Within DFT (r2SCAN), Cr3Si in Pm-3n is found to have a density of 6.800 g/cm³, a mean distance to the nearest neighbour of 2.306 Å, a lattice constant a of 4.480 Å and a mean distance from Cr to its 14 nearest neighbours of 2.603 Å. In experiments on it, the density is 6.45 g/cm³ (cubic, theoretical density) and a = 4.555 Å (A15). NbSn<sub>2</sub>PtTe<sub>8</sub> in P2/m, monoclinic was studied in r²SCAN+D3(BJ), where its density equals 7.166 g/cm³, its mean distance to the nearest neighbour equals 2.776 Å, its lattice constant a equals 6.115 Å, its lattice constant b equals 8.079 Å, its lattice constant c equals 7.253 Å and its β of the conventional cell equals 90.40 °. double perovskite Ba2ScTaO6 in Fm-3m was studied in hybrid DFT (HSE06), where its density equals 7.131 g/cm³, its mean distance to the nearest neighbour equals 2.189 Å, its lattice constant a equals 8.221 Å and its mean distance from the Sc site to its 6 nearest neighbours equals 2.117 Å. When it is measured, a = 8.226 Å (powder, synchrotron X-ray diffraction). Ba4SiGe3O12 in P1 was studied in DFT (PBEsol), where its density equals 4.967 g/cm³, its mean distance to the nearest neighbour equals 1.892 Å, its lattice constant a equals 4.569 Å, its lattice constant b equals 5.666 Å, its lattice constant c equals 12.75 Å and its mean distance from Si to its 4 nearest neighbours equals 1.649 Å. Within DFT (r2SCAN), MgCd3Zn2S6 in P3m1 is found to have a density of 4.128 g/cm³, a mean distance to the nearest neighbour of 2.424 Å, a lattice constant a of 4.006 Å, a lattice constant c of 19.81 Å and a mean distance from the S site to its 4 nearest neighbours of 2.464 Å. Within DFT (r2SCAN), BeAg2HfTe3Se in P1 is found to have a density of 6.257 g/cm³, a mean distance to the nearest neighbour of 2.473 Å, a lattice constant a of 6.178 Å, a lattice constant b of 6.198 Å, a lattice constant c of 7.384 Å and a mean distance from the Hf site to its 4 nearest neighbours of 2.686 Å. half-Heusler MgCuSb was studied in DFT (r2SCAN), where its density equals 5.881 g/cm³, its mean distance to the nearest neighbour equals 2.679 Å, its lattice constant a equals 6.186 Å and its mean distance from the Mg site to its 4 nearest neighbours equals 2.679 Å. Measurements on it find a = 6.168 Å (MgAgAs type (half-Heusler)). Cu2GaAlO4 in I-4 was studied in DFT (r2SCAN), where its density equals 5.279 g/cm³, its mean distance to the nearest neighbour equals 1.863 Å, its lattice constant a equals 4.597 Å, its lattice constant c equals 8.567 Å and its mean distance from Cu to its 4 nearest neighbours equals 2.107 Å. Within DFT (r2SCAN), In<sub>5</sub>AlP<sub>6</sub> in R3, rhombohedral is found to have a density of 4.395 g/cm³, a mean distance to the nearest neighbour of 2.476 Å, a lattice constant a of 7.126 Å, a lattice constant c of 20.28 Å and a mean distance from the P site to its first shell of neighbours of 2.501 Å. Within DFT (r2SCAN), RhCuAl6 in Fm-3m is found to have a density of 4.715 g/cm³, a mean distance to the nearest neighbour of 2.734 Å, a lattice constant a of 7.734 Å and a mean distance from the Rh site to its 12 nearest neighbours of 2.734 Å. Ti<sub>2</sub>NiPtGe<sub>2</sub> in P-4m2, tetragonal was studied in DFT (r2SCAN), where its density equals 8.447 g/cm³, its mean distance to the nearest neighbour equals 2.476 Å, its mean distance from Pt to its 8 nearest neighbours equals 2.559 Å and its mean distance from Ni to its 8 nearest neighbours equals 2.461 Å. BaPtZn<sub>2</sub>Si in I4mm, tetragonal was studied in DFT (r2SCAN), where its density equals 7.919 g/cm³, its mean distance to the nearest neighbour equals 2.674 Å, its lattice constant a equals 4.457 Å, its lattice constant c equals 10.37 Å and its mean distance from the Pt site to its 5 nearest neighbours equals 2.608 Å. Within DFT (r2SCAN), SrCaPt<sub>3</sub>Zn in R3m, rhombohedral is found to have a density of 11.27 g/cm³, a mean distance to the nearest neighbour of 2.786 Å, a mean distance from Ca to its 16 nearest neighbours of 3.237 Å and a mean distance from Sr to its 16 nearest neighbours of 3.239 Å. SiGe in R3m, rhombohedral was studied in DFT (r2SCAN), where its density equals 3.926 g/cm³, its mean distance to the nearest neighbour equals 2.399 Å, its lattice constant a equals 3.917 Å, its lattice constant c equals 67.34 Å and its mean distance from the Ge site to its 4 nearest neighbours equals 2.401 Å. Within DFT (r2SCAN), Mo3B2 in P4/mbm is found to have a density of 9.046 g/cm³, a mean distance to the nearest neighbour of 2.192 Å, a lattice constant a of 6.011 Å, a lattice constant c of 3.144 Å and a mean distance from the Mo site to its first shell of neighbours of 2.499 Å. Experimentally, it has a density of 9.08 g/cm³ (X-ray density from lattice constants) and a = 6, c = 3.15 Å (U3Si2 type). Ni2AuAg in Fm-3m was studied in DFT (r2SCAN), where its density equals 12.66 g/cm³, its mean distance to the nearest neighbour equals 2.620 Å, its lattice constant a equals 6.051 Å and its mean distance from the Ag site to its 8 nearest neighbours equals 2.620 Å. Within DFT (r2SCAN), Ba<sub>4</sub>MgCd in P4/mmm, tetragonal is found to have a density of 3.873 g/cm³, a mean distance to the nearest neighbour of 3.699 Å, a lattice constant a of 4.330 Å, a lattice constant c of 15.69 Å and a mean distance from the Cd site to its 8 nearest neighbours of 3.649 Å. Within DFT (r2SCAN), MoInZn<sub>2</sub> in P4/mmm, tetragonal is found to have a density of 8.247 g/cm³, a mean distance to the nearest neighbour of 2.776 Å, a lattice constant a of 2.806 Å, a lattice constant c of 8.735 Å and a mean distance from the In site to its 12 nearest neighbours of 3.032 Å. Within hybrid DFT (HSE06), KHg<sub>2</sub>GaSe<sub>4</sub> in I-4, tetragonal is found to have a density of 5.610 g/cm³, a mean distance to the nearest neighbour of 2.582 Å, a lattice constant a of 6.154 Å, a lattice constant c of 12.91 Å and a mean distance from Hg to its 4 nearest neighbours of 2.712 Å. Within DFT (PBEsol), La<sub>2</sub>SbAs in R-3m, rhombohedral is found to have a density of 6.368 g/cm³, a mean distance to the nearest neighbour of 3.108 Å, a lattice constant a of 4.427 Å, a lattice constant c of 21.88 Å and a mean distance from the Sb site to its 6 nearest neighbours of 3.205 Å. In2PSb in Cm was studied in DFT (r2SCAN), where its density equals 5.268 g/cm³, its mean distance to the nearest neighbour equals 2.630 Å, its lattice constant a equals 14.57 Å, its lattice constant b equals 4.402 Å, its lattice constant c equals 7.637 Å and its β of the conventional cell equals 100.1 °. Within DFT (r2SCAN), Ti2NiAl3 in R-3m is found to have a density of 4.430 g/cm³, a mean distance to the nearest neighbour of 2.588 Å, a lattice constant a of 5.097 Å, a lattice constant c of 11.77 Å and a mean distance from the Ti site to its 16 nearest neighbours of 2.964 Å. Within DFT (r2SCAN), NaLi<sub>2</sub>VO<sub>4</sub> in I-42m, tetragonal is found to have a density of 2.797 g/cm³, a mean distance to the nearest neighbour of 1.858 Å, a lattice constant a of 4.979 Å, a lattice constant c of 7.272 Å and a mean distance from the Na site to its 4 nearest neighbours of 2.323 Å. Within DFT (PBEsol), L-SbOF in Pnma is found to have a density of 5.035 g/cm³, a mean distance to the nearest neighbour of 1.991 Å, a lattice constant a of 6.065 Å, a lattice constant b of 4.056 Å, a lattice constant c of 8.407 Å and a mean distance from the Sb site to its 7 nearest neighbours of 2.531 Å. Experimentally, it has a = 8.873, b = 4.099, c = 5.483 Å (diffraction, on the paper's own axes). Within DFT (r2SCAN), HfNb<sub>2</sub> in P-6m2, hexagonal is found to have a density of 10.39 g/cm³, a mean distance to the nearest neighbour of 2.811 Å, a lattice constant a of 4.891 Å, a lattice constant c of 2.811 Å and a mean distance from the Nb site to its first shell of neighbours of 3.060 Å. scandium tantalate in C2/c, monoclinic was studied in DFT (PBEsol), where its density equals 7.386 g/cm³, its mean distance to the nearest neighbour equals 1.940 Å, its lattice constant a equals 6.735 Å, its lattice constant b equals 10.54 Å, its lattice constant c equals 4.918 Å and its β of the conventional cell equals 131.7 °. La<sub>2</sub>Ni<sub>2</sub>ON<sub>3</sub> in Fmmm, orthorhombic was studied in DFT (r2SCAN), where its density equals 7.206 g/cm³, its mean distance to the nearest neighbour equals 2.080 Å, its lattice constant a equals 7.057 Å, its lattice constant b equals 7.548 Å, its lattice constant c equals 7.843 Å and its mean distance from O to its 2 nearest neighbours equals 2.013 Å. Within DFT (r2SCAN), TaCu<sub>2</sub>Al in P4/mmm, tetragonal is found to have a density of 10.11 g/cm³, a mean distance to the nearest neighbour of 2.575 Å, a lattice constant a of 2.867 Å, a lattice constant c of 6.696 Å and a mean distance from the Cu site to its 13 nearest neighbours of 2.732 Å. Within DFT (r2SCAN), V<sub>2</sub>W<sub>3</sub>C<sub>2</sub>N<sub>3</sub> in P-6m2, hexagonal is found to have a density of 12.29 g/cm³, a mean distance to the nearest neighbour of 2.128 Å, a lattice constant a of 2.850 Å, a lattice constant c of 13.82 Å and a mean distance from the V site to its 6 nearest neighbours of 2.124 Å. Ca<sub>3</sub>Ru<sub>2</sub>Au in P4/mmm, tetragonal was studied in DFT (PBEsol), where its density equals 6.874 g/cm³, its mean distance to the nearest neighbour equals 2.885 Å, its lattice constant a equals 3.590 Å, its lattice constant c equals 9.736 Å and its mean distance from the Ru site to its 8 nearest neighbours equals 2.919 Å. Within hybrid DFT (HSE06), LiRbHgTe in F-43m, cubic is found to have a density of 5.346 g/cm³, a mean distance to the nearest neighbour of 3.488 Å, a lattice constant a of 8.055 Å and a mean distance from the Li site to its 8 nearest neighbours of 3.488 Å. Zn<sub>2</sub>Cd<sub>2</sub>SSe<sub>2</sub>Te in Amm2, orthorhombic was studied in DFT (r2SCAN), where its density equals 5.322 g/cm³, its mean distance to the nearest neighbour equals 2.495 Å, its lattice constant a equals 4.183 Å, its lattice constant b equals 8.361 Å, its lattice constant c equals 12.01 Å and its mean distance from Cd to its 4 nearest neighbours equals 2.659 Å.